{"compound": "In2SeS", "space_group": "P-6m2", "system": "+1.5% biaxial strain in the (0001) plane, other dimensions held", "method": "PBEsol+D3(BJ)", "remark": "doubtful: it includes the strain energy of another functional's geometry", "E_strain [meV/atom]": 14.56}
{"compound": "GeSi3", "space_group": "Cmcm", "method": "MACE-MPA-0 (machine-learned potential)", "volume per atom [Å³/atom]": 21.1}
{"compound": "HfTiB2", "space_group": "Pmn21", "method": "r2SCAN", "volume per atom [Å³/atom]": 11.8}
{"compound": "zinc-blende GaN", "space_group": "F-43m", "system": "8 GPa", "method": "SevenNet-0 (machine-learned potential)", "volume per atom [Å³/atom]": 11.3, "lab value": "GaN (P63mc) at ambient pressure: volume 11.52 Å³/atom (diffraction)"}
{"compound": "Pb2HgS2Te", "space_group": "P3m1", "method": "PBE", "arithmetic mean of the Voigt and Reuss shear moduli [GPa]": 5.31, "Hill-averaged Young's modulus [GPa]": 14.75, "elastic constant C11 [GPa]": 52.88, "elastic constant C12 [GPa]": 45.76, "elastic constant C13 [GPa]": 7.80, "elastic constant C33 [GPa]": 19.77}
{"compound": "MgGeN2", "space_group": "R3m", "system": "under biaxial strain of +1.6% in the (0001) plane", "method": "BLYP", "calculated smallest direct gap [eV]": 0.191, "lab value": "MgGeN2 (Pna21): band gap 4.28 eV (film, optical transmittance)"}
{"compound": "PbRuO2S", "space_group": "P4/mmm", "method": "WC", "remark": "doubtful", "total magnetic moment per atom [μ_B/atom]": 0.07}
{"compound": "AlB2Sb3", "space_group": "Cmc21", "system": "16 GPa", "method": "PBE", "D(E) averaged from about 0.4 eV below to about 0.4 eV above E_F [states/eV per atom]": 0.120}
{"compound": "ScInSi2O7", "space_group": "C2/c", "method": "LDA", "remark": "doubtful: it includes the strain energy of another functional's geometry", "formation energy from the elements [eV per atom]": -3.08}
{"compound": "hexagonal diamond Sn", "space_group": "P63/mmc", "system": "-2% biaxial strain in the (11-20) plane", "method": "GFN1-xTB (tight binding)", "volume per atom [Å³/atom]": 33.8, "lab value": "unstrained Sn (I41/amd): volume 27.05 Å³/atom (diffraction)"}
{"compound": "Hf5Zr2C7", "space_group": "I4/mmm", "method": "PBEsol", "calculated VBM–CBM gap [eV]": 0.00}
{"compound": "Mg2Zn3Se2Te3", "space_group": "R3m", "method": "PBEsol", "electron effective mass m* [m₀]": 0.12}
{"compound": "HfZrTi2O8", "space_group": "C2/m", "method": "PBE", "volume per atom [Å³/atom]": 11.8}
{"compound": "CrCuSeTe", "space_group": "P3m1", "method": "LDA", "D(E) averaged from about 0.2 eV below to about 0.2 eV above E_F [states/eV per atom]": 0.258, "average v_F [10⁵ m/s]": 3.402, "electron spin polarization in an energy window around E_F [%]": 66.30, "maximum local spin moment [μB]": 3.212}
{"compound": "CuIn3", "space_group": "Immm", "method": "PBEsol", "volume per atom [Å³/atom]": 21.8}
{"compound": "Ga2AlP3", "space_group": "P3m1", "method": "HSE06@PBE", "calculated VBM–CBM gap [eV]": 2.31}
{"compound": "YbMn2SbBi", "space_group": "P3m1", "system": "ε_[0001] = -0.8%, uniaxial", "method": "PBEsol", "remark": "4f moments left out", "maximum local spin moment [μB]": 3.736, "E_strain [meV/atom]": 0.243, "σ (uniaxial, tension positive) [GPa]": -0.363, "lab value": "unstrained YbMn2SbBi (alloy, P-3m1): ordered moment 3.5 μB (for Mn, 2 K, neutron diffraction)"}
{"compound": "Al", "space_group": "Fmmm", "method": "PBE", "D(E) averaged from about 0.4 eV below to about 0.4 eV above E_F [states/eV per atom]": 0.388}
{"compound": "MnFeCoNi", "space_group": "P4mm", "method": "PBEsol", "total magnetic moment per atom [μ_B/atom]": 0.89, "lab value": "MnFeCoNi (fcc, Fm-3m): saturation moment per atom 0.19 μB (as-cast, not at 0 K)"}
{"compound": "Pt6ZnSn", "space_group": "P4/mmm", "method": "PBEsol", "calculated VBM–CBM gap [eV]": 0.00}
{"compound": "TiTaSi4", "space_group": "F222", "system": "ε_[100] = +4.5%, uniaxial", "method": "PET-OMat-S (machine-learned potential)", "volume per atom [Å³/atom]": 14.9}
{"compound": "B2 RuSc", "space_group": "Pm-3m", "method": "PBE", "crystal density [g/cc]": 7.313, "average nearest-neighbour interatomic distance [Å]": 2.782, "length of lattice vector a [Å]": 3.213, "average Sc-site bond length (8 nearest neighbors) [Å]": 2.782, "lab value": "density 7.4 g/cm³ (B2), a = 3.203 Å (CsCl type)"}
{"compound": "Fe2PtNi9", "space_group": "P4/mmm", "system": "under biaxial strain of +3% in the (001) plane", "method": "PBEsol", "total magnetic moment per atom [μ_B/atom]": 0.95}
{"compound": "cuprite (Cu2O)", "method": "LDA", "compression modulus [GPa]": 141, "lab value": "bulk modulus 112 GPa (cuprite, simple cubic, quoted earlier experiment)"}